DFT results

Compound, Space group, Functional, Result, measured
NaCu2N, P4/mmm, vdW-DF-cx, calculated band-gap energy 0.00 eV, -
antifluorite K2O, Fm-3m, r2SCAN meta-GGA, average volume per atom 21.5 Å3/atom, volume 22.22 Å³/atom (diffraction)